1. paraelectric LiNbO3 (R-3c): r²SCAN density 4.62 g/cm³, energy above competing phases 32 meV/atom, cohesive energy 6.07 eV/atom; vs measured: LiNbO3 (trigonal 3m, R3c): density 4.64 g/cm³ (single crystal)
2. CuKNpS3 (Cmcm): HSE06 calculated least direct gap 1.99 eV, calculated band gap with spin-orbit coupling 1.87 eV, density 5.01 g/cm³, energy above competing phases -65 meV/atom
3. O4SiZn2-II: r²SCAN+rVV10 volume 11 Å³ per atom; vs measured: O4SiZn2 (R-3): volume 12.46 Å³/atom (diffraction)
4. AsITh (Pnma): HSE06 calculated least direct gap 1.23 eV
5. C3Mg2N7Sc2Zr6 (P-3m1): r²SCAN shear modulus 114 GPa, Young's modulus 288 GPa
6. Li2N4Zr3 (P3m1): r²SCAN density 5.68 g/cm³, energy above competing phases 122 meV/atom, cohesive energy 5.85 eV/atom, states at Fermi level 0.17 per eV per atom
7. Mg3S2Se (Cmcm): r²SCAN+rVV10 formation energy -1.6 eV per atom
8. C6CaLiSiZn (Cm): r²SCAN magnetic moment 0.0 μB per atom
9. F6NiSn (R-3): r²SCAN density 4.70 g/cm³, energy above competing phases -69 meV/atom, cohesive energy 4.20 eV/atom
10. L21 Fe2SnTi: r²SCAN+rVV10 bulk modulus 136 GPa
11. CdHg2S3 (Cmc21): r²SCAN+rVV10 shear modulus 14 GPa, Young's modulus 39 GPa
12. Ba5Hf2S11 (P1): r²SCAN+rVV10 formation energy -2.0 eV per atom